rVV10 gives CdI₂ (R-3m, #166) an elastic constant C33 of 27.07 GPa and an elastic constant C44 of 6.01 GPa.
DFT-PBEsol gives Cu₂AlGaO₄ (P-3m1, #164) an elastic constant C33 of 538.8 GPa, an elastic constant C44 of 33.46 GPa, a Poisson's ratio (Hill average) of 0.321, a longitudinal speed of sound in a polycrystal of 6.845 km/s, a transverse speed of sound in a polycrystal of 3.512 km/s and an elastic Debye temperature of 536.0 K.
LAK gives wurtzite AlSb (P6₃mc, #186) an elastic constant C33 of 116.5 GPa and an elastic constant C44 of 27.18 GPa.
DFT-PBEsol gives Ba₂ScSbO₆ (P4/mmm, #123) an elastic constant C33 of 253.5 GPa, an elastic constant C44 of 87.74 GPa, a Poisson's ratio (Hill average) of 0.229, a longitudinal speed of sound in a polycrystal of 6.446 km/s, a transverse speed of sound in a polycrystal of 3.822 km/s and an elastic Debye temperature of 525.1 K.
DFT-PBEsol predicts that BaCa₂PAs (P4mm, #99) has an elastic constant C33 of 40.96 GPa, an elastic constant C44 of 3.44 GPa, a Poisson's ratio (Hill average) of 0.362, a longitudinal speed of sound in a polycrystal of 3.695 km/s, a transverse speed of sound in a polycrystal of 1.716 km/s and an elastic Debye temperature of 175.4 K.
DFT-PBEsol gives InScO₃ (P6₃/mmc, #194) an elastic constant C33 of 252.2 GPa, an elastic constant C44 of 63.68 GPa, a Poisson's ratio (Hill average) of 0.336, a longitudinal speed of sound in a polycrystal of 6.756 km/s, a transverse speed of sound in a polycrystal of 3.357 km/s and an elastic Debye temperature of 479.8 K.
r²SCAN+D3(BJ) gives wurtzite GaP (P6₃mc, #186) an elastic constant C33 of 204.2 GPa, an elastic constant C44 of 45.49 GPa, a Poisson's ratio (Hill average) of 0.250, a Vickers hardness (empirical estimate) of 8.428 GPa, a longitudinal speed of sound in a polycrystal of 6.380 km/s and a transverse speed of sound in a polycrystal of 3.682 km/s. In the lab, GaP (F-43m) shows a Poisson's ratio of 0.31 (single crystal), a longitudinal speed of sound of 6.32 km/s (298 K) and a transverse speed of sound of 3.75 km/s. In the lab, GaP (zincblende, F-43m) shows a Knoop hardness of 945 kgf/mm².
DFT (r2SCAN) predicts that S (P3₁21, #152) has an elastic constant C33 of 120.8 GPa, an elastic constant C44 of 4.20 GPa and a Poisson's ratio (Hill average) of 0.269. In the lab, S (amorphous, glassy) shows a Poisson's ratio of 0.379 (273 K).
DFT-PBEsol predicts that K₂PdC₂ (P-3m1, #164) (lattice parameters set to Rb₂PdC₂ values) has an elastic constant C33 of 251.3 GPa, an elastic constant C44 of 4.03 GPa and a Poisson's ratio (Hill average) of 0.284.
DFT-PBE predicts that wurtzite ZnO (P6₃mc, #186) has an elastic constant C33 of 196.6 GPa and an elastic constant C44 of 36.90 GPa. Experiment gives it a C33 of 209.5 GPa (300 K) and a C44 of 44 GPa (wurtzite, 298 K).
DFT-PBEsol predicts that ordered In₀.₅Al₀.₅N (P-4m2, #115) has an elastic constant C33 of 222.5 GPa, an elastic constant C44 of 110.0 GPa, a Poisson's ratio (Hill average) of 0.295, a Vickers hardness (empirical estimate) of 11.90 GPa, a longitudinal speed of sound in a polycrystal of 7.013 km/s and a transverse speed of sound in a polycrystal of 3.779 km/s.
DFT-PBEsol predicts that In₃GaAl₂Sb₆ (P-4m2, #115) has an elastic constant C33 of 68.72 GPa, an elastic constant C44 of 31.09 GPa, a Poisson's ratio (Hill average) of 0.282, a Vickers hardness (empirical estimate) of 3.696 GPa, a longitudinal speed of sound in a polycrystal of 3.927 km/s and a transverse speed of sound in a polycrystal of 2.163 km/s.
DFT-PBE predicts that Ga₂AlN₃ (I-4m2, #119) has an elastic constant C33 of 258.9 GPa and an elastic constant C44 of 154.7 GPa.
DFT-PBE predicts that Se (P3₁21, #152) (remark: doubtful: it relaxed to a cell whose proportions differ from the given one's by over 8%) has an elastic constant C33 of 70.93 GPa, an elastic constant C44 of 12.18 GPa, a Poisson's ratio (Hill average) of 0.223, a longitudinal speed of sound in a polycrystal of 2.031 km/s, a transverse speed of sound in a polycrystal of 1.212 km/s and an elastic Debye temperature of 129.3 K. In experiments on it, the C33 is 74.1 GPa, the C44 is 14.8 GPa (trigonal, single crystal, 298 K), the Poisson's ratio is 0.27, the longitudinal speed of sound is 3350 m/s, or 3.35 km/s (293 K) and the Debye temperature is 150 K (hexagonal, determined at low temperature). In experiments on Se (amorphous), the transverse speed of sound is 0.96 km/s (290 K).
revPBE+D3(BJ) predicts that ordered CdS₀.₅Se₀.₅ (P-4m2, #115) has an elastic constant C33 of 62.79 GPa, an elastic constant C44 of 19.09 GPa, a Poisson's ratio (Hill average) of 0.389, a longitudinal speed of sound in a polycrystal of 3.699 km/s, a transverse speed of sound in a polycrystal of 1.576 km/s and an elastic Debye temperature of 177.2 K.
AM05 predicts that wurtzite CdTe (P6₃mc, #186) has an elastic constant C33 of 61.37 GPa, an elastic constant C44 of 10.28 GPa, a Poisson's ratio (Hill average) of 0.345, a longitudinal speed of sound in a polycrystal of 3.055 km/s, a transverse speed of sound in a polycrystal of 1.487 km/s and an elastic Debye temperature of 151.8 K. Experimentally, CdTe (F-43m) has a longitudinal speed of sound of 3.08 km/s. Experimentally, CdTe (zincblende, F-43m) has a Poisson's ratio of 0.41, a transverse speed of sound of 1.7 km/s (300 K) and a Debye temperature of 160 K (calorimetric, low-temperature limit).
DFT-PBE gives Cd₃STe₂ (I-4m2, #119) an elastic constant C33 of 49.99 GPa, an elastic constant C44 of 18.85 GPa, a Poisson's ratio (Hill average) of 0.344, a longitudinal speed of sound in a polycrystal of 3.336 km/s, a transverse speed of sound in a polycrystal of 1.627 km/s and an elastic Debye temperature of 170.4 K.
DFT-PBEsol predicts that LiBiO3 (R-3c) has an elastic constant C33 of 165.8 GPa, an elastic constant C44 of 78.86 GPa, a Poisson's ratio (Hill average) of 0.266, a longitudinal speed of sound in a polycrystal of 5.250 km/s, a transverse speed of sound in a polycrystal of 2.965 km/s and an elastic Debye temperature of 428.9 K.
DFT-PBEsol predicts that Mg₂HgSeTe₂ (I-4m2, #119) (lattice parameters set to Cd₂HgSeTe₂ values) has an elastic constant C33 of 42.76 GPa, an elastic constant C44 of 19.26 GPa, a Poisson's ratio (Hill average) of 0.326, a longitudinal speed of sound in a polycrystal of 3.289 km/s, a transverse speed of sound in a polycrystal of 1.672 km/s and an elastic Debye temperature of 175.1 K.
DFT-PBE gives ZnSiSe₃ (R3c, #161) (lattice parameters set to ZnSiS₃ values) an elastic constant C33 of 201.2 GPa and an elastic constant C44 of 33.19 GPa.
DFT (r2SCAN) gives GaAl₃As₃P (R3m, #160) an elastic constant C33 of 160.0 GPa, an elastic constant C44 of 41.72 GPa, a Poisson's ratio (Hill average) of 0.251, a Vickers hardness (empirical estimate) of 7.119 GPa, a longitudinal speed of sound in a polycrystal of 6.111 km/s and a transverse speed of sound in a polycrystal of 3.524 km/s.
DFT-PBEsol gives InGaO₃ II an elastic constant C33 of 278.1 GPa, an elastic constant C44 of 92.45 GPa, a Poisson's ratio (Hill average) of 0.320, a longitudinal speed of sound in a polycrystal of 6.567 km/s, a transverse speed of sound in a polycrystal of 3.381 km/s and an elastic Debye temperature of 498.2 K.
DFT-PBEsol predicts that YSc2InP4 (I4/mmm) has an elastic constant C33 of 181.9 GPa, an elastic constant C44 of 39.56 GPa, a Poisson's ratio (Hill average) of 0.272, a longitudinal speed of sound in a polycrystal of 6.091 km/s, a transverse speed of sound in a polycrystal of 3.407 km/s and an elastic Debye temperature of 416.3 K.
rev-vdW-DF2 gives 2H-MoSe₂ (under 1 GPa pressure) an elastic constant C33 of 66.95 GPa and an elastic constant C44 of 21.45 GPa. In experiments on MoSe2 (P63/mmc) at ambient pressure, the C33 is 54.9 GPa (femtosecond pump-probe) and the C44 is 18.8 GPa (single crystal, micro-Brillouin light scattering).